DFT results

According to LDA, Zn₂Ni₃Si (R3̄m) has an average DOS within approximately ±0.2 eV of the Fermi level of 0.340 states/eV per atom.

At the HSE06 level, NbWB₂ (Amm2) shows a volume per atom of 10.7 Å3/atom.

At the r2SCAN+SOC level, CoAlGe (P4/nmm) (-1% biaxial strain in the (110) plane) shows a net magnetic moment μ of 0.19 Bohr magnetons per atom.

According to GGA-PBEsol, LiTl₄Br₃I₂ (C2/m) has an electron band mass of 0.47 m_e.

According to PET-OMAD-S (machine-learned potential), MgCdSSe (R3m) (biaxially strained by -2.25% in the (0001) plane) has a directionally averaged lattice thermal conductivity κL at room temperature of 6.815 W/(m·K), a κL perpendicular to c at room temperature of 7.252 W/(m·K), a κL along the c axis at room temperature of 5.940 W/(m·K) and a mean phonon thermal conductivity κph at room temperature, excluding phonon-isotope scattering of 6.979 W/(m·K).

According to r2SCAN+D3(BJ), Hf2TiSSe5 (Cm) has a formation energy per atom of -1.51 eV atom⁻¹.

According to HSE06, ZrTaV₂Ge₂ (P4mm) has a wavenumber of the lowest-lying optical phonon at the Brillouin zone centre (negative if imaginary) of 99.36 cm-1.

According to GGA-PBEsol, KMgAsCl₆ (P312) has an elastic constant C33 of 16.50 GPa, an elastic constant C44 of 7.18 GPa, a Poisson's ratio (Voigt–Reuss–Hill average) of 0.306, a polycrystalline longitudinal elastic wave velocity vl of 3.459 km/s, an isotropic aggregate VS of 1.828 km/s and an elastic-constant Debye temperature TD of 201.0 K.

At the MACE-MPA-0 (machine-learned potential) level, SrAgBi (I41md) (at 1 GPa) shows a volume per atom of 31.2 Å3/atom. As measured, SrAgBi (P63/mmc) at ambient pressure has a volume of 29.10 Å³/atom (diffraction).

At the r²SCAN level, Lu₆WS₁₂ (R3̄) shows a hole conductivity effective mass (directional harmonic mean) of 0.530 m_e.

At the GGA-PBEsol level, AuSnSb (Pmn2₁) shows a room-temperature resistivity of 20.9 uOhm cm.

According to optB86b-vdW, CoCN₂ (P6₃/mmc) has a computed band-gap energy of 0.00 eV.

At the GGA-PBEsol level, Th₂NAsO (P3m1) (biaxially strained by +1.5% in the (0001) plane) shows a computed band-gap energy of 0.91 eV.

According to PET-OMAD-S+D3(BJ) (machine-learned potential), CuGaSe₂ (Pm) (under 0.5 GPa pressure) has a wavenumber of the lowest-lying optical phonon at the Brillouin zone centre (negative if imaginary) of 61.35 cm-1.

At the r²SCAN level, HfTi₃N₂ (Imma) shows an average DOS within approximately ±0.4 eV of the Fermi level of 0.457 states/eV per atom.

At the GGA-PBEsol level, Rb₂NaKH₄ (Cmmm) shows an incompressibility of 14 GPa.

According to HSE06, Cs₂GeCl₅I (I4mm) (biaxially strained by +1.5% in the (110) plane) has a computed band-gap energy of 2.21 eV.

According to r²SCAN, MgHg3SSe2Te (Cm) has a minimum first-shell distance around Te of 2.793 Å and a maximum first-shell bond length around tellurium of 2.807 Å.

According to r²SCAN, KMnSe₂ (I4̄m2) has a volume per atom of 26.8 Å3/atom.

At the r²SCAN level, Li3Zr3Pd2PtGa3 (Imm2) (remark: doubtful) shows an electron band mass of 1.30 m_e.

According to LDA, TaCo₅ (Cmmm) has an average DOS within approximately ±0.2 eV of the Fermi level of 1.169 states/eV per atom, a spin polarization around the Fermi energy of -35.57 % and a maximum local spin moment of 1.116 Bohr magnetons.

According to r²SCAN, LaC₃O₆H₃ (R3m) has a static dielectric constant of 7.5.

At the r²SCAN level, HfO (P6̄2m) shows a maximum zone-centre vibrational frequency of the computational cell of 558.7 cm-1.

According to GGA-PBEsol, Mg₄ZnSe₅ (R3m) has a static dielectric constant of 7.9.

According to PET-OMAD-S (machine-learned potential), MgCd₄Se₅ (I4̄m2) has an incompressibility of 50 GPa.

At the PBEsol+DMFT level, Pd₂LiSn (Fm3̄m) shows a largest long-lived d-shell local moment in the paramagnetic state of 0.004 Bohr magnetons, a max. instantaneous d moment of 0.631 Bohr magnetons and a quasiparticle mass enhancement of 1.014.

At the r²SCAN level, kesterite Cu₂ZnGeSe₄ (remark: without LO-TO splitting) shows a highest Γ-point phonon frequency of 256 cm-1.

At the GGA-PBEsol level, In3GaAs4 (P-4m2) shows a formation energy per atom of -0.21 eV atom⁻¹.

At the HSE12 level, Au₅Ge (P1̄) shows an average DOS within approximately ±0.4 eV of the Fermi level of 0.257 states/eV per atom.

According to r2SCAN+D3(BJ)-ATM, Li7TaO6 (R3) (+2.4% uniaxial strain along [0001]) has a computed band-gap energy of 5.02 eV.

According to GGA-PBEsol, Ti₂Mo₂Ru (I4/mmm) has an average DOS within approximately ±0.2 eV of the Fermi level of 0.471 states/eV per atom, a modulus of rigidity (Hill average) of 109.2 GPa, a polycrystalline Young's modulus (Hill) of 281.3 GPa, an elastic constant C11 of 429.6 GPa, an elastic constant C12 of 110.4 GPa and an elastic constant C13 of 131.5 GPa.

At the HSE06 level, CaP₂ (P2₁/m) (remark: doubtful: it relaxed to a cell whose proportions differ from the given one's by over 8%) shows a volume per atom of 20.3 Å3/atom.